hexagonal TaNbN$_{2}$ in #187 ((0001)-plane biaxial strain: +1.5%) was studied in rev-vdW-DF2, where its calculated band gap equals 0.0 eV.

Within rSCAN, tetragonal NbWO$_{5}$ in #107 (constrained to the TiWO$_{5}$ lattice) is found to have a DOS near E$_{F}$ (about ±0.2 eV) of 0.251 states/eV per atom.

monoclinic IrPt$_{3}$Al$_{4}$ in #6 was studied in GGA-PBEsol, where its E$_{form}$ equals -0.8 eV atom⁻¹.

β-sodium disulfide ((0001)-plane biaxial strain: +0.5%) was studied in GGA-PBEsol (remark: doubtful), where its static ε$_{r}$ equals 8.

SiGe2N4 in P21/m was studied in GGA-PBEsol, where its a equals 7.878 Å, its cell parameter along the b axis equals 3.022 Å, its c-axis length equals 7.911 Å, its calculated density equals 4.650 g/cc, its average nearest-neighbor distance ⟨d$_{NN}$⟩ equals 1.777 Å and its β angle of the conventional unit cell equals 119.6 deg.

Within GGA-PBE, cubic Nd$_{4}$MnCd in #216 is found to have an a of 14.07 Å.

tetragonal CuIn$_{3}$As$_{2}$Se$_{2}$ in #115 (-1.5% [110] uniaxial strain) was studied in PET-MAD-S 1.6 (machine-learned potential), where its E(ε) − E(0) equals 0.818 meV/atom and its uniaxial stress (tension positive) equals -0.624 GPa.

tetragonal GeSiC$_{2}$ in #115 (-2.25% biaxial strain in (001), no Poisson relaxation) was studied in GGA-PBE, where its electron effective mass m* equals 0.30 m_e.

Within GGA-PBEsol, SrFe2SnO6 in P4/mmm (at 1.5 GPa) is found to have an a of 3.770 Å, a c-axis length of 7.557 Å, a calculated density of 6.402 g/cc, an average nearest-neighbor distance ⟨d$_{NN}$⟩ of 2.040 Å and an average nearest-neighbor distance at the 12-coordinate Sr site of 2.682 Å.

Within r²SCAN, orthorhombic TiNbAl$_{6}$ in #65 (-1.5% [100] uniaxial strain) is found to have a mean atomic volume of 16 Å3/atom.

Within LDA, rhombohedral In$_{3}$GaSbP$_{3}$ in #160 (-1.5% biaxial strain in (0001), no Poisson relaxation) is found to have an average nearest-neighbor distance ⟨d$_{NN}$⟩ of 2.446 Å, a min. Sb–1NN distance of 2.557 Å and a longest Sb–X distance (X = first-shell neighbor) of 2.681 Å.

Within GGA-PBE, tetragonal CuMnAs in P4/nmm is found to have a DOS near E$_{F}$ (about ±0.2 eV) of 0.279 states/eV per atom and a max. atomic spin moment m$_{s}$ of 3.308 μ_B. As measured, CuMnAs (tetragonal Cu2Sb type, P4/nmm) has an ordered moment of 3.6 μB (film, for Mn, 300 K, neutron diffraction).

Within PBEsol+D3(BJ), CsBi2 in Fd-3m (remark: doubtful: it includes the strain energy of another functional's geometry) is found to have an E$_{form}$ of -0.4 eV atom⁻¹.

rhombohedral Sn$_{6}$PAs$_{3}$ in #166 was studied in GGA-PBEsol, where its a equals 9.338 Å, its c-axis length equals 11.66 Å, its calculated density equals 5.477 g/cc, its average nearest-neighbor distance ⟨d$_{NN}$⟩ equals 2.830 Å, its min. P–1NN distance equals 2.804 Å and its longest P–X distance (X = first-shell neighbor) equals 2.804 Å.

SrLaAlO4 in I4mm was studied in GGA-PBEsol, where its frequency of the lowest Γ-point optical mode (negative values denote imaginary frequencies) equals 119.8 cm-1.

tetragonal Al$_{2}$Cd in #139 was studied in r²SCAN, where its E$_{form}$ equals 0.1 eV atom⁻¹.

Within GW (G₀W₀@PBE), InAlPAs in Pmm2 is found to have a calculated band gap of 1.4 eV.

cubic silicon in #206 ((001)-plane biaxial strain: +3%) was studied in r²SCAN, where its frequency of the lowest Γ-point optical mode (negative values denote imaginary frequencies) equals 175.4 cm-1.

VW4Si10 in I4/mmm was studied in PET-OMAD-S (machine-learned potential), where its frequency of the lowest Γ-point optical mode (negative values denote imaginary frequencies) equals 67.91 cm-1.

Within HSE06+D3(BJ), 6H-zinc(II) selenide in #186 (-1.5% [1-100] uniaxial strain) is found to have a calculated direct band gap of 2.499 eV. Experimentally, ZnSe (F-43m) has a band gap of 2.7 eV (p-type).

GaInO3 in R3m was studied in GGA-PBEsol, where its electron effective mass m* equals 0.12 m_e.

Within GGA-PBE, trigonal MgCuSe$_{2}$ in #156 is found to have a DOS at E$_{F}$ of 0.598 states/eV per atom and a mean magnitude of the group velocity on the Fermi surface of 3.242 10⁵ m/s.

Within PBEsol0, wurtzite cadmium selenide in #186 (-1% [0001] uniaxial strain) is found to have a calculated band gap of 2.0 eV. In experiments on unstrained CdSe (α, P63mc), the band gap is 1.74 eV (298 K).

monoclinic MgHg$_{2}$CoO$_{4}$ in #8 was studied in HSEsol, where its calculated band gap equals 0.0 eV.

Within GGA-PBE, PdPt3Ge4 in Pm (+2.25% biaxial strain in the (010) plane, other dimensions held) is found to have an average nearest-neighbor distance ⟨d$_{NN}$⟩ of 2.534 Å, a min. Ge–1NN distance of 2.524 Å and a longest Ge–X distance (X = first-shell neighbor) of 2.760 Å.

Within GGA-PBE, hexagonal Hf$_{3}$C$_{2}$ in #194 is found to have a mean atomic volume of 15 Å3/atom.

orthorhombic WMo$_{3}$Se$_{8}$ in #25 was studied in HSE06@PBE, where its calculated band gap equals 1.3 eV.

trigonal Sr$_{2}$ZrSnS$_{6}$ in #164 was studied in GGA-PBEsol, where its reciprocal of the direction-averaged inverse hole effective mass equals 0.596 m_e.

Within GGA-PBEsol, Sr2TiMnO6 in P4/mmm (remark: not the ground state) is found to have a mean atomic volume of 11 Å3/atom.

tetragonal Sc$_{2}$InAlN$_{4}$ in #119 was studied in PBEsol+SOC, where its electron effective mass m* equals 0.46 m_e.

trigonal SnGe$_{4}$Si in #156 ((11-20)-plane biaxial strain: -1.5%) was studied in GGA-PBE, where its E(ε) − E(0) equals 4.425 meV/atom and its mean in-plane normal stress in the tension-positive convention equals -1.995 GPa.

Within PET-OMat-S (machine-learned potential), hexagonal Zr$_{6}$AlSiC$_{4}$ in #187 is found to have an elastic stiffness constant C$_{44}$ of 101.8 GPa.